Within PBEsol, GaAlB2N4 (Amm2) is found to have a computed E$_{g}$ (direct) of 3.108 eV.
Within PBEsol, orthorhombic ordered In$_{0.5}$Al$_{0.5}$N (No. 31) (+0.8% uniaxial strain along [010]) is found to have a computed E$_{g}$ (direct) of 1.008 eV. As measured, In0.5Al0.5N (alloy, wurtzite, P63mc) has an optical gap of 2.56 eV (film, sputtered on sapphire, degenerate n-type 10^20-10^21 cm-3, Burstein-Moss shifted).
Within PBEsol+D3, tetragonal SrCu$_{2}$Se$_{2}$ (No. 139) (on the lattice of SrCu2S2) is found to have a computed E$_{g}$ (direct) of 0.444 eV.
rhombohedral barium titanate (+0.5% uniaxial strain along [11-20]) was studied in evGW0@r²SCAN, where its computed E$_{g}$ (direct) equals 4.653 eV. In the lab, unstrained BaTiO3 (tetragonal, P4mm) shows a smallest direct gap of 3.05 eV (single crystal, 298 K, from k^2 extrapolation, optical absorption edge).
triclinic Au$_{2}$HPS$_{4}$ (No. 1) (+2% biaxial strain in the (001) plane) was studied in HSE06, where its computed E$_{g}$ (direct) equals 3.257 eV.
KAuF6 (R-3) (on the lattice of RbAuF6) was studied in RS-DDH, where its computed E$_{g}$ (direct) equals 6.838 eV.
orthorhombic AuAlO$_{2}$ (No. 33) was studied in LDA, where its computed E$_{g}$ (direct) equals 1.051 eV.
orthorhombic tantalum pentoxide (No. 65) (at 4.5 GPa) was studied in HSE06, where its computed E$_{g}$ (direct) equals 4.197 eV. In experiments on Ta2O5 (Amm2) at ambient pressure, the band gap is 4.0 eV (powder, diffuse reflectance).
Within HSE06+D3(BJ), 1T-Sc$_{2}$CCl$_{2}$ is found to have a computed E$_{g}$ (direct) of 1.990 eV.
trigonal AlSi$_{2}$HS (No. 156) was studied in PBE0, where its computed E$_{g}$ (direct) equals 2.909 eV.
Within vdW-DF3-opt1, ScBiO4 (P2/c) is found to have a computed E$_{g}$ (direct) of 1.127 eV.
cubic Ba$_{2}$GaTaO$_{6}$ (No. 225) (on the lattice of Ba2InTaO6) was studied in HSE06, where its computed E$_{g}$ (direct) equals 4.970 eV.
KRb2VO4 (I-42m) (at 2.5 GPa) was studied in HSE06, where its computed E$_{g}$ (direct) equals 5.595 eV.
Within BEEF-vdW, rhombohedral Pb$_{3}$ZnSe$_{2}$Te$_{2}$ (No. 166) (remark: doubtful: the gap is so narrow that the bands may be crossed or inverted) is found to have a computed E$_{g}$ (direct) of 0.513 eV.
Within HSE06, trigonal CaZnO$_{2}$ (No. 152) is found to have a computed E$_{g}$ (direct) of 4.019 eV.
cubic KTl$_{2}$AlF$_{6}$ (No. 225) was studied in PBEsol, where its computed E$_{g}$ (direct) equals 4.422 eV.
YAlTe3 (P21/m) was studied in HSE06, where its computed E$_{g}$ (direct) equals 1.739 eV.
Within SCAN, trigonal GaSiCN (No. 156) (on the lattice of AlSiCN) is found to have a computed E$_{g}$ (direct) of 3.721 eV.
MgBe5S2Te4 (P3m1) was studied in HSE06, where its computed E$_{g}$ (direct) equals 1.804 eV.
hexagonal barium nickelate (No. 186) (-3% uniaxial strain along [11-20]) was studied in r²SCAN (remark: doubtful), where its computed E$_{g}$ (direct) equals 1.643 eV.
tetragonal Rb$_{5}$AuO$_{2}$Te (No. 123) was studied in TASK, where its computed E$_{g}$ (direct) equals 3.013 eV.
NaLaIn2Br6 (R3) was studied in r²SCAN, where its computed E$_{g}$ (direct) equals 3.453 eV.
Within PBEsol, BaCu2O2 (I41/amd) (at 6 GPa) is found to have a computed E$_{g}$ (direct) of 1.334 eV.
Cd2SrWO6 (C2/m) was studied in r²SCAN, where its computed E$_{g}$ (direct) equals 2.437 eV.
trigonal MgCdZnSe$_{3}$ (No. 156) was studied in r²SCANh, where its computed E$_{g}$ (direct) equals 2.167 eV.
Within HSE06, tetragonal Cs$_{2}$NaAsBr$_{2}$Cl$_{4}$ (No. 139) is found to have a computed E$_{g}$ (direct) of 3.844 eV.
Within TASK, orthorhombic Sr$_{2}$CdAsSb (No. 36) (+1% biaxial strain in the (010) plane) is found to have a computed E$_{g}$ (direct) of 1.337 eV.
C40 CrSi2 (P6222) (-3.6% uniaxial strain along [0001]) was studied in PBE0-1/3, where its computed E$_{g}$ (direct) equals 2.889 eV. Experimentally, unstrained CrSi2 (P6222) has a smallest direct gap of 0.67 eV (optical absorption).
cubic gallium niobate (No. 216) (+1.5% uniaxial strain along [110], other dimensions held) was studied in r²SCAN, where its computed E$_{g}$ (direct) equals 5.594 eV.
Within HISS+SOC, tetragonal Cs$_{2}$SnCl$_{2}$I$_{2}$ (No. 139) (+1.6% biaxial strain in the (100) plane) is found to have a computed E$_{g}$ (direct) of 2.149 eV, an energy difference ΔE with respect to the unstrained lattice of 2.033 meV atom⁻¹ and an average in-plane normal stress (+ tensile, − compressive) of 0.450 GPa. In the lab, unstrained Cs2SnCl2I2 (I4/mmm) shows a band gap of 2.62 eV.
sodalite-type tetracalcium trialuminate was studied in TM, where its computed E$_{g}$ (direct) equals 3.747 eV.
Within r²SCAN, AlB2N3 (I-4m2) (+1% biaxial strain in the (001) plane, other dimensions held) is found to have a computed E$_{g}$ (direct) of 4.117 eV.